Computed values

| Formula | Space group | System | experiment | Method | Remark | Average volume per atom [A^3/atom] |
|---|---|---|---|---|---|---|
| monoclinic Ga2FeAsS3 | Cm, No. 8 | - | - | r2SCAN meta-GGA | not the ground state | 22.7 |
| C15 TiCo2 | Fd-3m | +2% biaxial strain in the (110) plane | unstrained TiCo2 (Fd-3m): volume 12.55 Å³/atom (diffraction) | MS-PBEl | - | 12.2 |
| Mg3ScGaO6 | R3m | - | - | r2SCAN meta-GGA | - | 11.5 |
| CuAu-ordered CuGaS2 | P-4m2 | - | CuGaS2 (I-42d): volume 18.75 Å³/atom (diffraction) | HSE06 hybrid DFT | - | 18.9 |